Simulation summary

cubic Cs2F6FeNa(110) [#225], 9.2 Å film; LDA+U (remark: doubtful: it includes the strain energy of another functional's geometry); surface energy per unit area: 0.6 J/m^2
D022 TiAl3 [I4/mmm], (100) surface, 3.8 Å film; DFT-LDA (remark: doubtful: it includes the strain energy of another functional's geometry); surface energy per unit area: 2.1 J/m^2
rhombohedral ordered ZnSe0.2Te0.8(11-20) [#160], 4.2 Å film; DFT (PBEsol); ionization energy: 5.4 eV
orthorhombic AlIn2N3(010) [#44], 20.3 Å film; revTPSS; calculated band gap: 0.5 eV
orthorhombic Cl3Cs2F3Pt [#42]; DFT (PBEsol); volume per atom: 26 A^3/atom
CrB-type vanadium monoboride(001) [#63], 4.5 Å film; PW91 (remark: doubtful: it includes the strain energy of another functional's geometry); surface energy per unit area: 3.8 J/m^2
orthorhombic OPb2S [#26]; rVV10; reciprocal of the direction-averaged inverse hole effective mass: 0.474 m₀
tetragonal ZrSiS (zirconium silicon sulfide) [#129], neutral S_{i} center, under -2.4% of biaxial strain in the (001) plane, 24-atom cell, from the pure elements; DFT (PBEsol); E_form: 5.3 eV
orthorhombic Co3Pb2SnTh3 [#38]; PET-OMat-S (machine-learned potential); polycrystalline shear wave velocity: 1.879 km s⁻¹; Debye temperature (elastic): 223.6 K
SnGe3 [P63mc], Ga substituting for Ge (next to 3 Ge and 1 Sn), 4.17% Ga; WC; density of electronic states g(E) within roughly 0.4 eV on either side of the Fermi level: 0.132 states/eV per atom
perovskite sodium antimonate(100), 11.0 Å film; HSE06@PBE; E_vac − E_CBM: 5.1 eV
orthorhombic CGe2Si3 [#44], P_{Ge} center, 25% P; DFT (PBE); density of electronic states g(E) within roughly 0.4 eV on either side of the Fermi level: 0.149 states/eV per atom
AlCu, (11-20) film, about 8 Å thick; DFT (r2SCAN); calculated band gap: 0.0 eV
3R-niobium diselenide; MS2; calculated band gap: 0.0 eV; vs experimental value: NbSe2 (2H, P63/mmc): band gap 0 eV (a metal, no gap)
α-O4Sr2V(001), 6.3 Å film; DFT (r2SCAN); average nearest-neighbour interatomic distance: 2.136 Å; vertical distance between the film's topmost and bottommost nuclei: 3.960 Å; smallest interatomic separation: 1.900 Å
fluorite-type CoSi2 [Fm-3m], (111) surface, 6.2 Å film; DFT (PBE); work function Φ: 5.1 eV; vs experimental value: CoSi2 (Fm-3m): work function 4.4 eV (approximate mid-value of reported values)
monoclinic Pb2ZrTiO6 (PZT 50/50) [#6], F_{O} center (next to 2 Zr), 1 in 18; DFT (PBE); length of lattice vector a: 4.384 Å; b-axis lattice constant: 8.096 Å; unit-cell parameter c: 4.062 Å; average of the 2 shortest interatomic distances from the doping site: 2.391 Å; volumetric strain based on volume per atom: 0.521 %
pyrite-type stannic oxide [#205]; DFT (PBEsol); incompressibility: 212 GPa; vs experimental value: bulk modulus 246 GPa (powder, multi-anvil X-ray diffraction)
cubic Fe (iron) [#225], (111) slab, 17.7 Å film; DFT (PBE) (remark: doubtful); density of electronic states g(E) within roughly 0.2 eV on either side of the Fermi level: 1.782 states/eV per atom
monoclinic CGe3Si3Sn [#8]; SevenNet-0 (machine-learned potential) (remark: without LO-TO splitting); ω_max(Γ): 645 1/cm
ZnBr2 (zinc dibromide), nanosheet; DFT (PBEsol); calculated band gap: 3.5 eV
GaAl2P3 [Imm2], (010) surface, 11.6 Å film; HSE06@PBE; calculated band gap: 2.0 eV
monoclinic MoS6Se2W3 [#8], nanosheet, 2 layers; hybrid DFT (HSE06) (remark: doubtful); E_vac − E_CBM: 4.2 eV
Na5Cl3Br2 [C2/m]; HSE06@PBE; calculated band gap: 5.8 eV